First-principles data

At the DFT-PBE level, a neutral vacancy on the silicon sublattice (4-fold site) in GeSi2N4 (space group R3m, no. 160) (28-atom supercell) shows an average nearest-neighbor outward relaxation at the defect site of 0.231 Å and a maximum atomic displacement in the host lattice of 0.267 Å. According to revPBE, CaCu5-type YNi5 has a DOS within ~0.4 eV of EF of 1.076 states/eV per atom, a spin polarization near EF of -27.26 % and a largest local spin magnetic moment μ_spin of 0.347 μB. According to DFT-PBEsol, InAl3AsBi3(010) surface (space group Cm, no. 8) (t_film = 4.4 Å) has an ionization potential (IP) of 4.81 eV. At the DFT-PBE level, orthorhombic PtSi (space group Pnma, no. 62) shows a unit-cell edge length a of 5.649 Å, a b of 3.637 Å and a c of 5.984 Å. In the lab, it shows a = 5.61, b = 3.6, c = 5.95 Å (powder, X-ray diffraction, on the paper's own axes). At the DFT (LDA) level, hcp Cd(10-11) surface (space group P63/mmc, no. 194) (t_film = 11.9 Å) (remark: doubtful: the cells may differ in a second way, such as a distortion that only some of them made, so their differences needn't come from the stated change) shows a work function φ of 4.19 eV. In experiments on Cd (P63/mmc), the work function is 4.04 eV (mean of literature values). At the r²SCAN+rVV10 level, a neutral fluorine interstitial defect in ScLaBiFeO6 (space group R3, no. 146) (30-atom supercell, elemental reference states) (remark: not the ground state; doubtful: it includes the strain energy of another functional's geometry) shows a defect formation energy of -0.45 eV. According to DFT (LDA), NaCl-type MgSe(110) surface (t_film = 11.7 Å) (remark: doubtful: it includes the strain energy of another functional's geometry) has a surface energy per unit area of 0.88 J/m2. According to DFT-PBEsol, a neutral vacancy on the tungsten sublattice (site 2 of 2) in Ru2WN3 (space group P3m1, no. 156) (48-atom supercell) has a DOS within ~0.4 eV of EF of 0.579 states/eV per atom. At the DFT-PBE level, CoAgAl (space group I4mm) shows a cell volume per atom of 14.0 Å³ per atom. According to DFT-HSE06, a sheet of C (space group Fmmm) (2 layers) has a work function φ of 4.29 eV. When C (P63/mmc) is measured, the work function is 4.8 eV (film, 7 layers, Kelvin probe force microscopy in ultra-high vacuum). According to DFT-PBEsol, Bi substituting for Sc in ScTaH2 (space group Pmmm) (under -0.75% of biaxial strain in the (001) plane ({001} on the underlying tetragonal axes), 25% Bi) has a unit-cell edge length a of 2.998 Å, a b of 3.001 Å, a c of 5.132 Å, an average distance from the dopant site to its 4 nearest neighbors of 2.450 Å and a per-atom volume change ΔV/V0 of 4.473 %. At the HSE06@PBE level, Ba3SrTaNbO9 (space group P3m1, no. 156) shows a calculated band gap of 5.01 eV. At the DFT-r2SCAN level, TiReSi (space group P31m, no. 157) shows a DOS within ~0.4 eV of EF of 0.243 states/eV per atom. At the DFT (LDA) level, the (11-20) surface of RbSbF6 (space group R-3) (3.9 Å film) (remark: doubtful: it includes the strain energy of another functional's geometry) shows a surface energy per unit area of 0.18 J/m2. According to rev-vdW-DF2, Pb3GeSe4 (space group I4/mmm) has a crystallographic density Dx of 7.557 g cm⁻³, a mean nearest-neighbor separation of 2.955 Å, a unit-cell edge length a of 6.066 Å, a c of 12.06 Å, a mean interatomic distance between lead and its 6 nearest neighbouring atoms of 3.048 Å and a mean interatomic distance between germanium and its 6 nearest neighbouring atoms of 2.971 Å. According to HSE06@PBE, a (110)-oriented film of InP (approximately 13 Å thick, with Sb on the outermost P sites) has an ionization potential (IP) of 4.59 eV. At the optB88-vdW level, NiCu2Al (space group P2/m, no. 10) (ε_biaxial = +3.6%, strain plane (010) in the ordered-cell basis) shows a DOS within ~0.4 eV of EF of 0.433 states/eV per atom. According to DFT-PBEsol, substitutional tin on the gallium site in CuPt-ordered InGaAs2 (1 out of 7) has a substitutional energy of 0.87 eV. At the revPBE level, a neutral vacancy on the zinc sublattice in LiZn (space group P4/mmm, no. 123) (32-atom supercell) shows a DOS within ~0.4 eV of EF of 0.297 states/eV per atom. According to DFT (LDA), Ta2NbN3(010) surface (space group Ima2, no. 46) (t_film = 4.5 Å) has a DOS within ~0.2 eV of EF of 0.879 states/eV per atom. According to DFT-PBEsol, a neutral Al vacancy (next to 10 Al and 2 Mg) in MgAl3 (space group Cmmm) (32-atom cell) (remark: doubtful) has a DOS within ~0.4 eV of EF of 0.385 states/eV per atom. At the DFT-PBEsol level, LaScNb2O8 (space group I-4, no. 82) (remark: doubtful) shows an electron effective mass m* of 4.28 m₀. According to DFT-PBEsol, a neutral magnesium-on-germanium antisite defect in Mg2SnGeO6 (space group R3, no. 146) (40-atom supercell) has a calculated largest spacing between adjacent energy levels near the Fermi level of 3.173 eV and a calculated gap between the highest occupied and lowest unoccupied levels of 0.000 eV. According to DFT-PBE, B substituting for N (next to 6 Zr) in Zr2NbN3 (space group P-3m1) (1 in 12) (remark: doubtful: it includes the strain energy of another functional's geometry) has a substitutional energy of 2.58 eV.